formula  symmetry  system  method  result  experiment
rock-salt ZrN  Fm-3m  -  optB88-vdW  density of electronic states g(E) within roughly 0.2 eV on either side of the Fermi level 0.342 states/eV per atom; avg. Fermi velocity v_F 10.03 10⁵ m/s; Hill-averaged shear modulus G_H 144.7 GPa; Hill-averaged Young's modulus 362.2 GPa; elastic constant C11 523.0 GPa; elastic constant C12 103.0 GPa  shear modulus 159 GPa (NaCl type), Young's modulus 510 GPa (fcc), C11 471 GPa (rock salt), C12 88 GPa (295 K, neutron scattering)
tetragonal O6 Pb2 Sn1 Ti1  P4mm  +2% uniaxial strain along [110], other dimensions held  rVV10  mean distance to the closest neighbouring atom 2.077 Å; minimum first-shell coordination distance d_min of Sn 1.973 Å; maximum first-shell bond length around tin 2.094 Å  -